Calculated properties

LiO (Pnma) by SevenNet-l3i5 (machine-learned potential) => volume per atom 9 Å3/atom [experimental value: LiO (P63/mmc): volume = 8.47 Å³/atom (diffraction)]
AlGaGe4Sb2 (I-4) by DFT-r2SCAN => volume per atom 26 Å3/atom
Mg8Bi (I4/mmm) by DFT-PBEsol => volume per atom 23 Å3/atom
YSc2N3 (Cmcm) by DFT-PBEsol => volume per atom 14 Å3/atom